Computed values

- Ca4Re25 [I-43m]: DFT (r2SCAN) bulk modulus 280 GPa
- 3R-copper aluminum oxide: r2SCAN+U bulk modulus 185 GPa; vs experiment: bulk modulus 200 GPa (high-pressure X-ray diffraction)
- KSbO3-type Bi3Ir3O11: DFT (r2SCAN) bulk modulus 153 GPa
- Na3Ca2NbO6 [Fddd]: DFT (PBEsol) bulk modulus 90 GPa
- Ir4B5 [P63/mmc]: DFT (r2SCAN) bulk modulus 280 GPa; vs experiment: Ir4B5 (C2/m): bulk modulus 280 GPa (powder, synchrotron XRD in diamond anvil cell)
- KTa11B4Bi2 [Pmmm]: DFT (r2SCAN) bulk modulus 134 GPa
- DyY3S6 [P21/m]: r2SCAN+rVV10 bulk modulus 88 GPa
- WPt2 [Immm]: DFT (PBEsol) bulk modulus 325 GPa
- niobium-tin [P4/mmm]: DFT (r2SCAN) bulk modulus 162 GPa; vs experiment: Nb3Sn (Pm-3n): bulk modulus 154 GPa (300 K)
- thulium oxysulfide [P-3m1]: r2SCAN+rVV10 bulk modulus 142 GPa
- radium oxide [F-43m]: r2SCAN+rVV10 bulk modulus 49 GPa
- germanium arsenide [P-1]: DFT (r2SCAN) bulk modulus 17 GPa
- Y2Zr4C3N3 [P-3m1]: DFT (r2SCAN) bulk modulus 214 GPa
- CuBe2BS4 [Pmn21]: DFT (r2SCAN) bulk modulus 108 GPa
- CsInTe2 [C2/c]: r2SCAN+rVV10 bulk modulus 19 GPa
- LaNi4 [R-3m]: DFT (r2SCAN) bulk modulus 117 GPa